First-principles data

Task: estimate the HSE06@PBE result for a free-standing 2D crystal of m-gallium telluride (2 ML).
Answer: computed minimum direct energy gap 1.518 eV
In the lab, GaTe (C2/m) shows a band gap of 1.67 eV (nanostructure, 4 layers, room-temperature photoluminescence peak).